How well do first-principles methods describe LiScO2 (I41/amd)?

### Lattice constant a
| source | value | notes |
|---|---|---|
| r2SCAN meta-GGA | 4.192 Å | calculated |
| GGA-PBEsol | 4.176 Å | calculated |
| expt. | 4.182 Å | tetragonal, α-LiFeO2 type, X-ray diffraction |
| expt. | 4.187 Å | powder X-ray diffraction |
| expt. | 4.179 Å | tetragonal, Rietveld refinement |

### Lattice constant c
| source | value | notes |
|---|---|---|
| GGA-PBEsol | 9.214 Å | calculated |
| r2SCAN meta-GGA | 9.275 Å | calculated |
| expt. | 9.361 Å | powder, synchrotron X-ray diffraction |
| expt. | 9.318 Å | tetragonal, α-LiFeO2 type, X-ray diffraction |
| expt. | 9.315 Å | powder X-ray diffraction |